Computed values

HfZrTi2O8 (Pmm2), +1.5% shear strain between [001] and [010] by PBE => average electron effective mass 0.72 m_e
stannite Cu₂CdSnS₄ (#121) by PBEsol => density 4.867 g/cm3, mean nearest-neighbour distance 2.334 Å, length of lattice vector a 5.537 Å, c lattice constant 10.83 Å, average distance from the Cd site to its 4 nearest neighbors 2.527 Å [experiment: density 4.75 g/cm³ (tetragonal), a = 5.586, c = 10.834 Å (stannite, 300 K)]
InSb₅Al₂N₈ (#119) by LDA (remark: doubtful: it includes the strain energy of another functional's geometry) => heat of formation 0.18 eV atom⁻¹
Sr₂RuPbO₆ (#87), at the lattice parameters of Sr₂RuSnO₆ by PBE => net magnetic moment μ 0.21 μ_B/atom
FeO₂ (#227) by PBE => D(E) averaged from about 0.4 eV below to about 0.4 eV above EF 0.689 states/eV per atom, spin polarization near the Fermi level -99.63 %, largest atomic spin magnetic moment 1.798 μB
1T-PtSe₂, (0001) biaxial strain, ε = +2.4% by r2SCAN => D(E) averaged from about 0.2 eV below to about 0.2 eV above EF 0.207 states/eV per atom
NiAuIn₂ (#10), (100) biaxial strain, ε = -0.75% by PBE (remark: doubtful) => strain-induced change in total energy 0.672 meV/atom
orthorhombic GeS (#62) by LDA (remark: doubtful: the k-points may have missed a band edge, or a crossing of bands) => directionally averaged hole effective mass (harmonic mean) 0.404 m_e [experiment: hole mass 2.44 m_e (orthorhombic layered, along c, 77 K, ARPES)]
ScGaIn2N4 (P-42m) by PBEsol => cell volume per atom 14.1 Å^3/atom
In₃GaP₄ (#215) by PBE => calculated Eg (direct) 0.669 eV [experiment: In0.75Ga0.25P (P63mc): band gap 1.6 eV (nanostructure, 10 K, photoluminescence assigned to band-to-band emission)]
YRu2Si2 (I4/mmm) by RPBE => cell volume per atom 17.1 Å^3/atom
Lu₂Ni₃Si₅ (#72), -1% uniaxial deformation along [010] by PBE => length of lattice vector a 9.604 Å, b-axis lattice constant 10.84 Å, c lattice constant 5.626 Å, density 7.556 g/cm3, mean nearest-neighbour distance 2.380 Å, d_min(Si–first shell) 2.242 Å [experiment: Lu2Ni3Si5 (Ibam): a = 9.604, b = 11.014, c = 5.512 Å (powder, X-ray diffraction, on the paper's own axes)]
CdZn₅O₆ (#8), (100) biaxial strain, ε = +2.4% by PET-OMAD-S (machine-learned potential) => strain-induced change in total energy 8.916 meV/atom, direction-averaged in-plane stress σip (positive for tension) 4.750 GPa
Cd₃Se₂Te (#36), -2.4% uniaxial deformation along [100] by PBEsol => calculated Eg (direct) 0.497 eV
MgO (F-43m) by LDA => heat of formation -2.93 eV atom⁻¹ [experiment: MgO (Fm-3m): formation enthalpy -601.7 kJ/mol (298 K, Kubaschewski thermochemical tables)]
Ba₆In₂NF (#225), -3.6% uniaxial deformation along [001] by PET-MAD-S 1.6 (machine-learned potential) => cell volume per atom 33.8 Å^3/atom